Compound; Symmetry; System; Functional; Remark; Result; expt.
Ag2HgGeTe4; No. 82; Cd incorporated on the Hg sublattice (Cd_Hg), 1 of 4 replaced; GGA-PBEsol; -; substitution energy -0.43 eV; -
Pb8S2Te5Se; No. 10; -; HSE; -; energy of mixing from Pb4SSe3 and Pb4STe3 in the R-3m structure 4.796 meV/atom; -
Ti2CoNi3Al10; No. 38; -; MACE-MPA-0 (machine-learned potential); -; volume 13.8 Å³ per atom; -
WMo2VTe8; No. 156; -; GGA-PBEsol; doubtful: the moment doesn't fit the electron count, so bands are partly filled on this k-mesh; computed gap between filled and empty levels 0.000 eV; -
Sr4ZnIn3; No. 123; (110) slab, 8.3 Å thick layer; HSE; -; work function 3.08 eV; -
BaScAu; No. 129; (100) slab, 12.0 Å thick layer; r²SCAN; -; surface energy 0.74 J/m²; -
TiCu2Al; No. 225; Re incorporated on the Cu sublattice (Re_Cu), 1 of 16 replaced; HSE; doubtful: it includes the strain energy of another functional's geometry; substitution energy -0.25 eV; -
Cs4IrS4; No. 12; -; HSEsol; not the ground state; net moment 0.33 μB per atom; -
Ti4In9Hg; Pm; close pair; r2SCAN+SOC; doubtful: it includes the strain energy of another functional's geometry; interaction energy of the pair (negative for attraction) 0.049 eV; -
Mg5PdIn; No. 123; -; OFR2; -; density of states within about 0.4 eV of the Fermi level 0.350 states/eV per atom; -
palmierite-type strontium orthovanadate; -; Ta incorporated on the vanadium sublattice (Ta_V), 1 of 4 replaced; mBEEF; -; "computed widest gap near the Fermi level 4.113 eV; computed gap between filled and empty levels 4.113 eV"; undoped Sr3V2O8 (R-3m): band gap = 3.75 eV (powder, UV-vis diffuse reflectance)
CuCd2GaS4; Cm; neutral Cd-on-Ga antisite, 32-atom cell, from the pure elements; LDA; doubtful: it includes the strain energy of another functional's geometry; defect formation energy 0.37 eV; -